optB88-vdW run on WC-type niobium(III) nitride finished: minimum optical phonon frequency ω_min at the Γ point (imaginary modes negative) = 494.2 1/cm
PBE run on tetragonal zirconium(IV) oxide, -3.6% biaxial strain in the (001) plane finished: volume = 10.8 Å^3/atom; vs experimental value: unstrained ZrO2 (P42/nmc): volume = 11.16 Å³/atom (diffraction)
LDA run on beta-brass (CuZn) (Pm-3m) finished: E_f = -0.11 eV atom⁻¹; vs experimental value: formation enthalpy = -24.1 kJ/mol (ordered)
PBE run on Mg₂PbSn₂S₅ (I4/mmm), +2% biaxial strain in the (001) plane finished: volume = 23.8 Å^3/atom
PBEsol run on Ru2N (P42/mnm) finished: DOS near EF (about ±0.2 eV) = 0.828 states/eV per atom
PET-OMAD-S (machine-learned potential) run on TiNbAlC (P-6m2) finished: minimum optical phonon frequency ω_min at the Γ point (imaginary modes negative) = 84.60 1/cm
PBE run on platinum (Pt) (Fm-3m) finished: bulk modulus K = 250 GPa; vs experimental value: bulk modulus = 276 GPa (fcc, 298 K, annealed)
PET-MAD-S 1.6 (machine-learned potential) run on AgSn₂As₂ (R-3m) finished: G_VRH = 10.71 GPa, E_VRH = 29.99 GPa, single-crystal elastic constant C11 = 89.31 GPa, single-crystal elastic constant C12 = 40.59 GPa, single-crystal elastic constant C13 = 33.04 GPa, single-crystal elastic constant C33 = 66.56 GPa